Computed values

At the r2SCAN level, a neutral N vacancy (next to 1 Hf, 3 Nb and 2 Ta) in HfTaNb4N6 (space group Pm) (24-atom cell) shows a DOS near EF (about ±0.4 eV) of 0.285 states/eV per atom.

At the PBE+D3 level, a neutral S vacancy (site 2 of 2) in GeSSe (space group P3m1) (24-atom cell) shows a cell spin magnetic moment of 0.000 μB and a maximum atom-resolved spin moment of 0.000 μB.

According to PBEsol, ordered GaSb0.5P0.5 (space group #115) has a ρ_calc of 5.041 g/cc, a ⟨dNN⟩ of 2.459 Å, an average bond length from P to its 4 closest atoms of 2.414 Å and an average bond length from Sb to its 4 closest atoms of 2.593 Å.

According to PBE, the (11-20) surface of SiTiN2 (space group R-3m) (4.2 Å film) has a DOS near EF (about ±0.2 eV) of 0.527 states/eV per atom.

At the HSE03 level, BiSbSeTe2 (space group #10) shows a theoretical minimum direct band gap of 0.343 eV.

According to PBE, a (11-20)-oriented surface of wurtzite AlN (space group #186) (7.8 Å film) has an ionisation energy of 5.65 eV. When AlN (P63mc) is measured, the ionisation energy is 9.5 eV (air-exposed epitaxial film, unchanged after sputter and anneal, synchrotron ARUPS).

At the HSE06@PBE level, zincblende HfC shows a theoretical bandgap energy of 0.88 eV.

At the MACE-MPA-0 (machine-learned potential) level, a (100)-oriented surface of GaAlO3 (space group #31) (9.2 Å film) (remark: doubtful: the cells may differ in a second way, such as a distortion that only some of them made, so their differences needn't come from the stated change) shows a surface energy σ of 0.90 J/m².

At the PBE level, a (110)-oriented surface of TaReS2Te2 (space group #44) (10.2 Å film) shows a work function φ of 4.67 eV.

According to LDA, a Ga atom occupying a Mg lattice site in MgO (space group #136) (1 in 16) has a lattice parameter along the a axis of 5.471 Å, a unit-cell edge length c of 3.245 Å, an average of the 4 shortest interatomic distances from the doping site of 1.889 Å and a per-atom volume change ΔV/V0 of 0.965 %.

According to vdW-DF2, an Al atom occupying a Sn lattice site in ordered Sn0.5Ge0.5O2 (space group #113) (1 in 4) has a theoretical largest energy gap near the Fermi level of 1.359 eV and a theoretical E_gap (HOMO-LUMO) of 0.000 eV.

At the PBE+D3(BJ) level, the (101) surface of Bi2O2Te (space group I4/mmm) (11.3 Å film) shows a theoretical bandgap energy of 0.60 eV.

According to PBEsol, a (001)-oriented surface of Ni3Sn4 (space group #12) (15.0 Å film) has a surface energy σ of 1.08 J/m².

According to r2SCAN, a Fe atom occupying a Nb lattice site in NbMoSe4 (space group #51) (25% Fe) has a DOS near EF (about ±0.4 eV) of 0.388 states/eV per atom, a spin polarization near EF of 32.84 %, a cell spin magnetic moment of 0.166 μB and a maximum atom-resolved spin moment of 2.611 μB.

At the PBE level, LuInGaAlO6 (space group #8) shows a CBM effective mass of 0.29 m0.

At the r2SCAN level, a C atom occupying a N lattice site (next to 3 Al and 1 Sc) in ordered Sc0.5Al0.5N (space group #160) (1 in 14) (remark: doubtful) shows a theoretical largest energy gap near the Fermi level of 1.681 eV.

According to PBEsol, beta-Ga2O3 (space group C2/m) has a formation energy of -1.94 eV atom⁻¹. In experiments on it, the formation enthalpy is -1089.1 kJ/mol, or -2.2576 eV/atom (β, monoclinic).

According to PBEsol, a neutral Si vacancy (site 2 of 2) in Sn3GeSi2N8 (space group #6) (28-atom cell) has an average outward displacement of the defect's nearest neighbors of 0.186 Å and a displacement d_max of the most displaced host atom of 0.520 Å.

At the PBE level, Na2TaAsO6 (space group #148) shows a lattice parameter along the a axis of 5.362 Å, a unit-cell edge length c of 13.17 Å, a ρ_calc of 6.043 g/cc, a ⟨dNN⟩ of 1.974 Å and an average bond length from Na to its 3 closest atoms of 2.404 Å.

According to LDA, a Li atom occupying a Pd lattice site (4-fold site) in LaPd2Sb2 (space group #129) (25% Li) (remark: doubtful: the average over energy may be far from the value at the Fermi level itself, and can even change the other way) has a DOS near EF (about ±0.4 eV) of 0.385 states/eV per atom.

According to rev-vdW-DF2, WN (space group P63mc) has a cell volume per atom of 11.7 Å³/atom. When WN (P-6m2) is measured, the volume is 10.23 Å³/atom (diffraction).

At the PET-OMat-S (machine-learned potential) level, a (11-20)-oriented surface of ordered W0.25Mo0.75N (space group #187) (5.7 Å film) shows a surface energy σ of 1.99 J/m².

According to PBEsol, a (11-20)-oriented surface of ordered PbS0.5Se0.5 (space group #166) (4.2 Å film) has a surface energy σ of 0.26 J/m².

According to r2SCAN, NaLiPtH4 (space group #119) has a Hill-averaged shear modulus GH of 13.79 GPa, a Hill-averaged Young's modulus of 35.85 GPa, a highest phonon frequency at q = 0 for the cell used in the calculation of 2122 cm-1, an enthalpy of mixing ΔH_mix from the I4/mmm end members Na2PtH4 and Li2PtH4 of 21.29 meV atom⁻¹, a Poisson's ratio (Voigt–Reuss–Hill average) of 0.300 and an isotropic aggregate VP of 3.165 km s⁻¹.